DFT (PBEsol) run on SrCdCu2As2 (space group P-3m1) finished: formation energy per atom = -0.4 eV atom⁻¹
MACE-MPA-0 (machine-learned potential) run on RbInO2 (space group R-3m) finished: shear modulus (VRH average) = 39.53 GPa, modulus of elasticity (Hill average) = 101.0 GPa, C11 = 151.8 GPa, C12 = 64.21 GPa, C13 = 33.08 GPa, C33 = 125.9 GPa
hybrid DFT (HSE06) run on MgPb3SnS5 (space group R3m), under uniaxial strain of -2.4% in the [0001] direction finished: calculated band-gap energy = 0.7 eV
optB88-vdW run on ordered Mg0.4Cd0.6S0.6Se0.4 (space group R3m), +1.5% (0001) biaxial strain finished: total energy per atom referenced to zero strain = 3.103 meV atom⁻¹, average in-plane stress (σ_xx + σ_yy)/2 (tensile > 0) = 1.289 GPa
AM05 run on tetragonal diplatinum silicide, under uniaxial strain of -1% in the [001] direction finished: volume per atom = 15 Å³ per atom [expt.: unstrained Pt2Si (I4/mmm): volume 15.49 Å³/atom (diffraction)]
DFT (PBEsol) run on Mg5TaO6 (space group C2/m) finished: Poisson's ratio ν_H in the Hill approximation = 0.373, longitudinal wave velocity of the polycrystalline aggregate = 5.863 km s⁻¹, aggregate shear-wave velocity V_S = 2.639 km s⁻¹, Debye temperature from elastic constants = 413.7 K
MACE-MPA-0 (machine-learned potential) run on LaOsH6 (space group R-3m) (remark: doubtful: it relaxed to a cell whose proportions differ from the given one's by over 8%) finished: volume per atom = 9 Å³ per atom
DFT (r2SCAN) run on V2TaCrNb2C6 (space group C2) (remark: not the ground state; doubtful) finished: volume per atom = 10 Å³ per atom